Calculated properties

Compound	Symmetry	observed	Method	Remark	Energy of formation [eV/atom]
WPt	Pmma, no. 51	-	LDA	-	-0.3
Ta$_3$RuVN$_5$	P3m1, no. 156	-	MACE-MPA-0 (machine-learned potential)	-	-0.7
MgSnO3	C2/m	-	r2SCAN	-	-2.3
Pb$_4$GeSn$_3$	Cmm2, no. 35	-	r2SCAN	-	0.1
NbNi$_2$	Immm, no. 71	-	HSE06	doubtful: it includes the strain energy of another functional's geometry	-0.2
TaCr$_2$N	Cmmm, no. 65	-	r2SCAN	-	-0.3
BaSi	Cmcm, no. 63	formation enthalpy = -100.2 kJ/mol (powder, Knudsen effusion vapour pressures)	MACE-MPA-0 (machine-learned potential)	-	-0.4
Na3Ag2AuC6	C2/m	-	SOGGA11	-	0.3
Mg$_3$Pd$_2$In	P4/mmm, no. 123	-	HSE06	doubtful: it includes the strain energy of another functional's geometry	-0.6
Cs4ClBr3	Pm-3m	-	PBEsol	-	-1.9
Cd$_2$N$_2$SeS$_5$	P1, no. 1	-	rVV10	-	0.1
Mn$_2$FeAl	P4/mmm, no. 123	-	r2SCAN	doubtful: it relaxed to a cell whose proportions differ from the given one's by over 8%	-0.2